Calculated properties

Calculations on the (001) tetragonal RbIrGa₄Ge₂ surface (P4/mmm) with r²SCAN yield a surface formation energy of 0.4 J m⁻². With r²SCAN, we obtain for the (110) clinopyroxene MgGeO₃ surface (C2/c) a surface formation energy of 1.0 J m⁻². With r2SCAN+rVV10, we obtain for monoclinic KBa₇Fe₃GeS₁₆ (Pm) a bulk elastic modulus of 40 GPa. Calculations on the (112) surface of TaAl2Si (I4/mmm) with r²SCAN yield a work function of 4.4 eV. With r²SCAN, we obtain for tetragonal Ir₂Ga₂Sn (P4̄c2) a magnetic moment of 0.0 μ_B/atom. With HSE06, we obtain for triclinic TlTaF₈ (P1̄) a calculated band gap of 5.3 eV. Calculations on inverse spinel CdIn₂S₄ (Imma) with r2SCANh yield a calculated lowest direct bandgap of 1.35 eV, a calculated electronic band gap E_g with SOC included of 1.35 eV, a ρ_calc of 4.84 g/cm³ and a signed distance to the hull of all other phases (positive above) of 53 meV per atom. Measurements on CdIn2S4 (Fd-3m) find a smallest direct gap of 2.5 eV (300 K, reflectivity) and a band gap of 2.35 eV (single crystal, room-temperature optical absorption). Measurements on CdIn2S4 (cadmoindite, Fd-3m) find a density of 4.85 g/cm³. With r²SCAN, we obtain for triclinic In₅Os(BO₃)₆ (P1̄) (remark: the magnetic order is undecided) a magnetic moment of 0.0 μ_B/atom. With HSE06 with spin-orbit coupling, we obtain for tetragonal Zr₃Pt₂CuIn₂Sb (I4̄m2) an E_g (HSE06+SOC) of 0.45 eV and a signed inversion gap at the HSE06 level (positive if normal, negative if inverted) of 0.66 eV. With PBEsol, we obtain for orthorhombic Ta₃W₈N₁₈ (Amm2) a magnetic moment of 0.0 μ_B/atom. With r2SCAN+rVV10, we obtain for orthorhombic CsCdThPSe₂ (Cmcm) a formation energy of -1.4 eV per atom. With r2SCAN+rVV10, we obtain for Ti3Ag2ZnGa6 (P4/mmm) a V/N of 15 Å^3/atom. With PBEsol, we obtain for the (100) orthorhombic Sc₆Hf₂Zr surface (Amm2) a surface formation energy of 1.5 J m⁻². With HSEsol, we obtain for Zn15PdSn8O32 (C2/m) a formation energy of -1.6 eV per atom. Calculations on the (10-13) surface of NiAg4Sn4 (P-6m2) (no spin) with r²SCAN yield a surface formation energy of 0.8 J m⁻². With r2SCAN+rVV10, we obtain for SiC2H4F4 (P-1) a formation energy of -1.6 eV per atom.